Calculated properties

Task: estimate the DFT (r2SCAN) result for rhombohedral Os3WZr2 (R-3m).
Answer: compression modulus 260 GPa

Task: estimate the DFT (r2SCAN) result for Y8ON7 (Fm-3m).
Answer: compression modulus 170 GPa

Task: estimate the hybrid DFT (HSE06) result for cubic La3NaSiS3 (I4132).
Answer: calculated band gap 0.19 eV

Q: What does r²SCAN+rVV10 give for NH4Mo6S12·3NH3 (Pm)?
A: The net spin moment is 0.00 μB/atom.

Q: What does DFT (r2SCAN) give for hexagonal Ag3F2 (P63/mmc)?
A: The compression modulus is 88 GPa.

Q: What does DFT (r2SCAN) give for the (001) facet of monoclinic Ga2Ge2O7 (C2/c)?
A: The specific surface energy is 1.13 J m⁻².

Q: What does DFT (r2SCAN) give for cubic TaTlF6 (Pa-3)?
A: The shear modulus of elasticity is 3 GPa and the E is 9 GPa.

Task: estimate the DFT (r2SCAN) result for AlGdO3 perovskite (remark: without LO-TO splitting).
Answer: ω_max(Γ) 748 cm^-1

Task: estimate the DFT (r2SCAN) result for RbSbO2 (C2/c).
Answer: shear modulus of elasticity 15 GPa and E 39 GPa

Task: estimate the r²SCAN+rVV10 result for a neutral Ag-site vacancy (V_Ag) in monoclinic HgAg2GeTeSe3 (Cm).
Answer: change in net spin moment caused by a single vacancy 0.00 μ_B

Task: estimate the DFT (r2SCAN) result for tetragonal BiTh3 (P4/nmm).
Answer: net spin moment 0.00 μB/atom

Q: What does r²SCAN+rVV10 give for orthorhombic TaSc2BiO8 (Imm2)?
A: The average volume per atom is 12.3 Å³/atom.

Task: estimate the RPBE result for the (100) facet of triclinic Mo16Ta2H3Te24 (P-1).
Answer: E_ads(O) from RPBE -0.51 eV, E_ads(C) from RPBE 3.65 eV and RPBE adsorption energy of C relative to that of O 4.17 eV

Q: What does DD-r²SCANH give for orthorhombic VLi3O4 (Pmn21)?
A: The calculated band gap is 7.57 eV.
In the lab, it shows an optical gap of 3.87 eV (single crystal, UV-visible transmission edge).

Task: estimate the r²SCANh result for triclinic Sn6RhBiGe16O48 (P1).
Answer: formation energy per atom -1.68 eV/atom

Task: estimate the DFT (r2SCAN) result for monoclinic WBi2O6 (C2).
Answer: ρ 9.12 g/cm^3, formation energy ΔE_cp relative to the most competing phases 15 meV per atom and cohesive energy E_c 5.12 eV/atom
Measurements on WBi2O6 (Pca21) find a density of 9.5 g/cm³.

Q: What does hybrid DFT (HSE06) give for MgZnGaS3Cl (P21/m)?
A: The net spin moment is 0.00 μB/atom.

Q: What does r²SCAN+rVV10 give for a neutral Te-site vacancy (V_Te) in orthorhombic Sr10Sb2Te7 (Cmcm)?
A: The change in net spin moment caused by a single vacancy is 0.00 μ_B.

Task: estimate the DFT (r2SCAN) result for trigonal InNi2MnN (P-3m1).
Answer: largest site-resolved magnetic moment 2.89 μ_B, magnetisation μ_0M 0.00 T, unsigned degree of spin polarisation at E_F 0.00 % and energy change from FM to the most stable non-FM ordering -10 meV per magnetic atom

Q: What does r²SCAN+rVV10 give for orthorhombic Ge (Cmcm)?
A: The average volume per atom is 24.4 Å³/atom.
In experiments on Ge (Fd-3m), the volume is 22.63 Å³/atom (diffraction).

Task: estimate the hybrid DFT (HSE06) result for tetragonal InMg14Ag4SbTe20 (I-4).
Answer: calculated energy gap including spin-orbit interaction 0.47 eV

Q: What does DFT (r2SCAN) give for RaNb2O6 (Fd-3m)?
A: The average volume per atom is 15.4 Å³/atom.

Task: estimate the DFT (r2SCAN) result for Na2Ti2Ge2O (I4/mmm).
Answer: formation energy per atom -1.03 eV/atom

Task: estimate the HSE06+D3 result for K2AlAsS (Pbam).
Answer: average volume per atom 26.6 Å³/atom

Task: estimate the DFT (r2SCAN) result for the (20-1) facet of monoclinic Ca2EuB2O6 (C2/c).
Answer: electron work function 1.73 eV

Task: estimate the DFT (r2SCAN) result for the (100) facet of monoclinic SnTiCr7Zn23N32 (Cm) (NSP calculation) (remark: may be polar).
Answer: specific surface energy 1.34 J m⁻²

Task: estimate the r²SCAN+rVV10 result for Y2MgPo4 (Pnma).
Answer: net spin moment 0.00 μB/atom

Task: estimate the DFT (r2SCAN) result for the (001) surface of Co3B (I-4) (slab: large).
Answer: E_ads(F) from r2SCAN -0.93 eV

Q: What does r²SCAN+rVV10 give for orthorhombic MnCe2N3 (Immm)?
A: The largest site-resolved magnetic moment is 2.55 μ_B, the magnetisation μ_0M is 0.00 T, the unsigned degree of spin polarisation at E_F is 0.00 % and the energy change from FM to the most stable non-FM ordering is -124 meV per magnetic atom.

Task: estimate the DFT (r2SCAN) result for cubic GeSe (P213).
Answer: average volume per atom 25.2 Å³/atom
Measurements on GeSe (Pnma) find a volume of 22.91 Å³/atom (diffraction).

Q: What does vdW-DF3-opt2 give for Si39P2Se40S39 (P1)?
A: The formation energy ΔE_cp relative to the most competing phases is 27 meV per atom.

Q: What does DFT (r2SCAN) give for rhombohedral AlAuZn2S4 (R-3m)?
A: The shear modulus of elasticity is 29 GPa and the E is 78 GPa.